Simulation summary

* FeCoPt₆ [Fm3̄m]: PBEsol atomic volume 14.2 Å³ per atom
* Na₂BaSrB₂O₆ [Cm]: vdW-DF3-opt2 atomic volume 12.8 Å³ per atom
* RhPt₂Al₃ [P4/mmm]: PET-OMAD-S (machine-learned potential) atomic volume 13.9 Å³ per atom
* Hg₂ZnSTe₂ [I4̄m2]: Stillinger-Weber (force field) atomic volume 28.8 Å³ per atom
* titanium diselenide [P6₃/mmc]: rev-vdW-DF2 atomic volume 21.3 Å³ per atom [measured: TiSe2 (P-3m1): volume = 21.60 Å³/atom (diffraction)]
* ordered In₀.₅Al₀.₅S [P1̄]: r²SCAN atomic volume 24.8 Å³ per atom
* Cd₄HgS₂Se₃ [R3m]: Stillinger-Weber (force field) atomic volume 26.6 Å³ per atom
* diamond cubic Si [Fd-3m]: r²SCAN atomic volume 20.2 Å³ per atom [measured: volume = 20.02 Å³/atom (298 K, diffraction)]
* Pd2Au8InSn [P-1]: PET-OMat-S (machine-learned potential) atomic volume 18.2 Å³ per atom
* bcc hafnium: PBEsol atomic volume 21.3 Å³ per atom [measured: Hf (P63/mmc): volume = 22.38 Å³/atom (diffraction)]
* BiSb₇O₁₄ [P1]: PBEsol atomic volume 14.5 Å³ per atom
* palladium diselenide [Pa3̄]: PET-OMat-S (machine-learned potential) atomic volume 20.6 Å³ per atom [measured: PdSe2 (Pbca): volume = 21.20 Å³/atom (diffraction)]